Computed values

Hf3Zr2TiN6 in C2/m, +3.6% uniaxial strain along [001]
functional: PET-OMAD-S (machine-learned potential)
volume: 11.4 Å3/atom

Au3Cu3Bi2 in Amm2
functional: PET-OMAD-S (machine-learned potential)
volume: 18.2 Å3/atom

Si3As3N in P63/m, (0001) biaxial strain, ε = -1.5%
functional: DFT-r2SCAN
volume: 20.0 Å3/atom

zinc blende AlP in F-43m
functional: r2SCAN+D3(BJ)-ATM
volume: 20.4 Å3/atom

zircon-type ScPO4 in I41/amd, (001) biaxial strain, ε = -0.5%
functional: PET-OMat-S (machine-learned potential)
volume: 10.7 Å3/atom
experiment: unstrained ScPO4 (I41/amd): volume 10.43 Å³/atom (diffraction)

Hf3Al5 in Pmmm
functional: DFT-PBEsol
volume: 17.6 Å3/atom

TiBi2S6 in Fdd2, (001) biaxial strain, ε = +1.5%
functional: DFT-PBE
volume: 36.7 Å3/atom

SnSeS in P3m1
functional: vdW-DF2
volume: 28.6 Å3/atom

In2Ga2AlN5 in C2221, uniaxial [010] strain of +0.5%
functional: DFT-PBE
volume: 13.1 Å3/atom

HfZrTi2N4 in Cccm
functional: DFT-r2SCAN
volume: 10.7 Å3/atom

MnZn2Te3 in Imm2
functional: DFT-PBE
remark: not the ground state
volume: 30.2 Å3/atom

SnGeSSe in Pmc21
functional: rev-vdW-DF2
volume: 24.2 Å3/atom

Ag2CdPb in Fm-3m
functional: DFT (LDA)
volume: 19.9 Å3/atom

Cu2S in I41/amd, (001) biaxial strain, ε = +2.25%
functional: PET-MAD-S 1.6 (machine-learned potential)
volume: 15.4 Å3/atom
experiment: unstrained Cu2S (P43212): volume 15.02 Å³/atom (diffraction)

W in P63/mmc
functional: DFT-r2SCAN
volume: 16.3 Å3/atom
experiment: W (Im-3m): volume 15.85 Å³/atom (diffraction)

Ga4Al2SbPAs4 in C2
functional: PET-MAD-S 1.6+D3(BJ) (machine-learned potential)
volume: 23.0 Å3/atom

CsRbSnF6 in P3m1, (10-10) biaxial strain, ε = -1%
functional: DFT (LDA)
volume: 15.7 Å3/atom

Cs2Sn2Cl3Br3 in P-4m2, uniaxial [100] strain of +1.2%
functional: DFT-PBE
volume: 39.0 Å3/atom

Na4CaCS in P-6m2
functional: DFT-PBEsol
volume: 21.5 Å3/atom

Ti3Si3N8 in Pm
functional: MACE-MPA-0+D3(BJ) (machine-learned potential)
volume: 11.7 Å3/atom

MgZrBi2 in R-3m, uniaxial [0001] strain of +0.5%
functional: DFT-PBEsol
volume: 26.8 Å3/atom

C40 VSi2 in P6422
functional: DFT-PBEsol
volume: 12.5 Å3/atom
experiment: volume 12.82 Å³/atom (diffraction)

hexagonal ReB2 in P63/mmc, uniaxial [1-100] strain of +1%
functional: DFT-r2SCAN
volume: 9.2 Å3/atom
experiment: unstrained ReB2 (P63/mmc): volume 9.08 Å³/atom (diffraction)

GaB3SbN3 in R3m
functional: DFT-PBEsol
volume: 14.8 Å3/atom